We ran DFT (LDA) on intermetallic W3Ti (Pmm2, No. 25) (on the lattice of W3Mo) and found that its theoretical band gap is 0.00 eV.

When SrSn2Te3 (P-3m1) is calculated with B3PW91, the theoretical band gap is 1.46 eV.

We ran TPSS on GaAlAsN (P3m1, No. 156) and found that its theoretical band gap is 0.00 eV.

We ran vdW-DF2 on WMoN (tungsten molybdenum nitride) (P4/nmm, No. 129) and found that its theoretical band gap is 0.00 eV.

When PtGeS2Se (C2/m, No. 12) is calculated with DFT-HSE06, the theoretical band gap is 1.82 eV.

When CGe5Si2 (P3m1, No. 156) is calculated with DFT-r2SCAN, the theoretical band gap is 0.00 eV.

When CaLaAsTe (R3m, No. 160) is calculated with DD-RSH-CAM+SOC, the theoretical band gap is 1.12 eV.

Experiment gives YOF (R-3m) a band gap of 7.2 eV (powder). We ran DFT-HSE06 on YOF (yttrium oxide fluoride) (P4/nmm, No. 129) and found that its theoretical band gap is 4.35 eV.

When Sr3Mg2CoO6 (strontium magnesium cobalt oxide) (C2, No. 5) is calculated with evGW@r2SCAN, the theoretical band gap is 3.26 eV.

When intermetallic Mn3Ni (Pm-3m, No. 221) is calculated with DFT-HSE06 (remark: doubtful), the theoretical band gap is 0.00 eV.

We ran HISS+SOC on Ca6SnSe2S6 (Fm-3m, No. 225) and found that its theoretical band gap is 2.55 eV.

We ran GW (G0W0 from r2SCAN) on YBiO2I2 (P4mm) (+2% biaxial strain in the (001) plane) and found that its theoretical band gap is 3.06 eV.